{"compound": "Ru2Mo", "space_group": "No. 164", "method": "PBEsol", "cell volume per atom [Å³/atom]": 14.3}
{"compound": "ordered Si0.5Ge2.5C", "space_group": "No. 156", "method": "optB88-vdW", "cell volume per atom [Å³/atom]": 19.3}
{"compound": "Pt2Al3", "space_group": "No. 164", "system": "-1.6% biaxial strain in the (0001) plane", "method": "optB86b-vdW", "cell volume per atom [Å³/atom]": 15.8}
{"compound": "ordered Ga0.75Al0.25As", "space_group": "No. 8", "system": "-1.5% biaxial strain in the (010) plane", "method": "GFN1-xTB (tight binding)", "cell volume per atom [Å³/atom]": 23.0}
{"compound": "Cs2ClBr", "space_group": "P4mm", "method": "PET-MAD-S 1.6 (machine-learned potential)", "cell volume per atom [Å³/atom]": 37.8}
{"compound": "Nb3Cr2In4", "space_group": "No. 193", "method": "PBE", "cell volume per atom [Å³/atom]": 19.3}
{"compound": "SnHgSe2", "space_group": "No. 8", "system": "+1% biaxial strain in the (001) plane", "method": "PBE+D3(BJ)", "cell volume per atom [Å³/atom]": 26.2}
{"compound": "MnCoS", "space_group": "No. 216", "system": "at 3 GPa", "method": "PET-OMat-S (machine-learned potential)", "cell volume per atom [Å³/atom]": 13.2}
{"compound": "Sc2InN3", "space_group": "C2/m", "system": "+2.4% biaxial strain in the (001) plane", "method": "PBE", "cell volume per atom [Å³/atom]": 12.4}
{"compound": "SrAl2HfO6", "space_group": "No. 44", "method": "SevenNet-0+D3(BJ) (machine-learned potential)", "cell volume per atom [Å³/atom]": 10.3}
{"compound": "Co2NiSi6", "space_group": "No. 139", "method": "r2SCAN", "cell volume per atom [Å³/atom]": 12.6}
{"compound": "α-Si3N4", "space_group": "P31c", "system": "+2.4% biaxial strain in the (11-20) plane", "method": "PBE", "cell volume per atom [Å³/atom]": 11.0, "measured": "unstrained Si3N4 (P31c): volume 10.49 Å³/atom (diffraction)"}
{"compound": "ScBN2", "space_group": "P3m1", "system": "at 4 GPa", "method": "PBEsol", "cell volume per atom [Å³/atom]": 9.7}
{"compound": "Pt3TeSe5", "space_group": "No. 156", "system": "+0.8% biaxial strain in the (0001) plane", "method": "r2SCAN+D3(BJ)", "cell volume per atom [Å³/atom]": 21.4}
{"compound": "LuF3", "space_group": "P-3m1", "system": "at 12 GPa", "method": "LAK", "remark": "doubtful", "cell volume per atom [Å³/atom]": 12.2}
{"compound": "defect chalcopyrite ZnGa2S4", "space_group": "I-4", "method": "SevenNet-l3i5 (machine-learned potential)", "cell volume per atom [Å³/atom]": 21.6}